Computed values

Formula; Symmetry; System; Theory; Remark; Result; experiment
rhombohedral CsTcCl6; #166; -; LDA; -; lowest optical phonon frequency at Γ (imaginary shown as negative) 41.19 1/cm; -
monoclinic NbMoSe4; #6; -; r2SCAN; -; electronic density of states near the Fermi level (within about 0.2 eV) 0.522 states/eV per atom; -
orthorhombic CrFCl2; #71; biaxially strained by +2% in the (001) plane; r2SCAN+rVV10; -; "maximum first-shell bond length around chromium 1.955 Å; out-of-plane strain normal to (001) -1.947 %"; -
triclinic SrAg2SnS3Se; #1; under uniaxial strain of -0.75% in the [010] direction; HSE06; -; volume per atom 25.1 Å^3/atom; -
tetragonal Co4Pt5Cu; #123; biaxially strained by +1% in the (001) plane; HSE06; -; "electronic density of states near the Fermi level (within about 0.2 eV) 0.374 states/eV per atom; spin polarization near the Fermi level -40.05 %; largest local magnetic moment (spin contribution) 2.390 μB"; -
rhombohedral B2AsBi; #160; -; revPBE0; doubtful; calculated lowest direct bandgap 1.573 eV; -
orthorhombic IrCo6Ag5; #65; -; HSE12; -; calculated bandgap 0.00 eV; -
orthorhombic Zr3TiSe8; #65; under uniaxial strain of +1.5% in the [010] direction; r2SCAN; -; "strain energy Es 2.208 meV/atom; σ (uniaxial, tension positive) 1.879 GPa"; -
ZnNbF6; Fm-3m; -; r2SCAN; doubtful: the average over energy may be far from the value at the Fermi level itself, and can even change the other way; electronic density of states near the Fermi level (within about 0.2 eV) 1.861 states/eV per atom; -
Co3NiAl4; P3m1; -; HSE12; -; calculated bandgap 0.00 eV; -
cubic TiIr2Ge; #225; -; PBEsol+DMFT; -; "long-time d-shell moment in the paramagnet (maximum over sites) 0.126 μB; maximum instantaneous local moment of a d shell 1.513 μB; quasiparticle mass renormalisation 1.039"; -
hexagonal Ca3Ta2O3Te4; #173; -; r2SCAN; without LO-TO splitting; highest optical phonon frequency at Γ 800 1/cm; -
CrPt4AuP; P4/mmm; -; vdW-DF2; -; "electronic density of states near the Fermi level (within about 0.2 eV) 0.681 states/eV per atom; spin polarization near the Fermi level 63.62 %; largest local magnetic moment (spin contribution) 3.387 μB"; -
ZrSc2Ti3Sn3; Amm2; -; PET-MAD-S 1.6 (machine-learned potential); "doubtful: it relaxed to a cell whose proportions differ from the given one's by over 8%; without LO-TO splitting"; highest optical phonon frequency at Γ 282 1/cm; -
cubic NiCu; #221; -; r2SCAN; -; "electronic density of states near the Fermi level (within about 0.2 eV) 1.421 states/eV per atom; mean Fermi velocity ⟨vF⟩ 1.986 10⁵ m/s; spin polarization near the Fermi level -68.79 %; largest local magnetic moment (spin contribution) 0.228 μB"; -
monoclinic CoMnVS4; #8; up-up-down magnetic order; AM05; -; magnetization M 0.09 Bohr magnetons per atom; -
monoclinic In2SeS; #8; -; r2SCAN+D3(BJ); -; "unit-cell parameter a 11.61 Å; length of lattice vector b 4.024 Å; density 5.566 g/cm³; mean nearest-neighbour (NN) spacing 2.591 Å; conventional unit-cell parameter β 110.4 degrees"; -
cubic Na2LiCoH6; #225; -; MN12-SX; -; calculated bandgap 5.15 eV; -
KRb2Ag3BiSb; R3m; -; optB88-vdW; -; calculated bandgap 1.17 eV; -
ScGaCl6; C2; -; r2SCAN+D3(BJ); -; "optical absorption threshold at 10 per micron 4.027 eV; 589 nm reflectivity 10.95 %; index of refraction at 589 nm 1.989; extinction coefficient κ (λ = 589 nm) 0.000; index of refraction at 193 nm 2.168; extinction coefficient κ (λ = 193 nm) 0.721"; -
monoclinic In2AlPAs2; #6; under uniaxial strain of -1% in the [001] direction; MACE-MPA-0 (machine-learned potential); -; volume per atom 26.2 Å^3/atom; -
monoclinic VFe2Pt2; #12; under uniaxial strain of +2% in the [010] direction; r2SCAN-L; doubtful; magnetization M 0.88 Bohr magnetons per atom; -
bcc molybdenum; -; biaxially strained by -2.25% in the (111) plane; r2SCAN; -; volume per atom 15.4 Å^3/atom; unstrained Mo (Im-3m): volume = 15.57 Å³/atom (diffraction)
wurtzite BeO; P63mc; -1.2% uniaxial strain along [1-100]; HSE06; -; CBM effective mass 0.58 m_e; -